First-principles data

According to r2SCAN+rVV10, CaInVF$_{6}$ [P312] (-2.25% uniaxial deformation along [0001]) has a magnetization M of 0.22 Bohr magnetons per atom. At the r²SCAN level, magnesium oxide (MgO) [R3m] (in the unit cell of ZnO) (remark: without LO-TO splitting) shows a top zone-centre optical mode of 664 cm^-1. In the lab, unstrained MgO (rocksalt, Fm-3m) shows a highest zone-centre phonon of 401 cm⁻¹ (powder, IR absorption). At the OFR2 level, Pb$_{2}$AlTaO$_{6}$ [Fm$\bar{3}$m] (-3% biaxial strain parallel to (001)) shows an atomic volume of 11.7 Å³ per atom. At the r2SCAN+SOC level, NbW5Mo2 [I4/mmm] shows a density of states within about 0.2 eV of the Fermi energy of 0.450 states/eV per atom. According to PBEsol, KAg$_{2}$PTe$_{4}$ [I$\bar{4}$2m] (remark: without LO-TO splitting) has a top zone-centre optical mode of 329 cm^-1. At the r2SCAN+rVV10 level, KHg$_{2}$InSe$_{4}$ [I222] shows an electron band mass of 0.26 m₀. According to vdW-DF3-opt2, Li$_{6}$OTe$_{2}$ [P$\bar{3}$m1] has an atomic volume of 16.2 Å³ per atom. According to MACE-MPA-0 (machine-learned potential), BaCdSe2 [P63/mmc] (remark: without LO-TO splitting) has a top zone-centre optical mode of 167 cm^-1. At the HISS level, ZnCdP$_{4}$ [Pc] (strained +3% in shear between [010] and [001]) shows a calculated E$_{g}$ (direct) of 2.757 eV. According to PBEsol, TaV$_{2}$MoS$_{6}$ [R3] (P = 5 GPa) (remark: without LO-TO splitting) has a top zone-centre optical mode of 477 cm^-1. According to r2SCAN+D3(BJ), BiSbSeTe$_{2}$ [P2/m] (+1.5% uniaxial deformation along [010]) has a lowest zone-center optical phonon frequency (negative if imaginary) of 39.62 cm^-1. According to HSE12s, SrCa$_{2}$Zn [P4/mmm] has an atomic volume of 37.6 Å³ per atom. At the HSE06 level, Y$_{3}$LiAl$_{2}$ [P4/mmm] shows an incompressibility of 48 GPa. According to LDA, vanadium phosphide (VP) [P$\bar{6}$m2] has a density of states within about 0.2 eV of the Fermi energy of 0.340 states/eV per atom and a mean Fermi speed of 2.780 10⁵ m/s. At the HSE06 level, Ga$_{2}$Al$_{5}$As$_{2}$Sb$_{5}$ [R3m] (+1.2% uniaxial deformation along [0001]) shows a mean lateral strain ε$_{lat}$ of -0.232 %. According to PBEsol, Cd3Be2SSe4 [R3m] (remark: doubtful) has an average electronic part of the relative permittivity of 6.977 and a n$_{∞}$ (orientational average) of 2.642. At the r²SCAN level, WMoSiGe$_{3}$ [Cm] (-0.5% uniaxial deformation along [100]) shows an atomic volume of 14.6 Å³ per atom. At the r²SCAN level, Ca$_{2}$Zn [I4/mcm] shows a density ρ of 2.598 g cm⁻³, a ⟨d$_{NN}$⟩ of 3.219 angstrom and an average distance between Zn and its 10 nearest neighbours of 3.242 angstrom. At the evGW0@r2SCAN level, LiY$_{2}$AuO$_{2}$Te$_{2}$ [P$\bar{4}$m2] (uniaxial ε_[100] = +2.4%, ε$_{⊥}$ = 0) shows a calculated E$_{gap}$ of 1.53 eV. At the PBEsol level, AgGe2SiP4 [Fmm2] shows an atomic volume of 20.0 Å³ per atom. According to B1WC, ZnGaAlS2O2 [C2] (-1% biaxial strain in the (001) plane) has a calculated E$_{gap}$ of 2.58 eV. At the r2SCAN+rVV10 level, MgCd$_{2}$Zn$_{2}$O$_{5}$ [R3m] (+2% (10$\bar{1}$0) biaxial strain, out-of-plane dimension fixed) shows an elastic strain energy of 9.439 meV/atom and an avg. in-plane stress (+ = tension) of 5.459 GPa. At the MACE-MPA-0+D3(BJ) (machine-learned potential) level, Ga4Se5S [Cm] shows a formation energy per atom of -0.57 eV per atom. According to r²SCAN, Ac$_{4}$Se$_{3}$STe$_{2}$ [Cm] has an atomic volume of 35.5 Å³ per atom.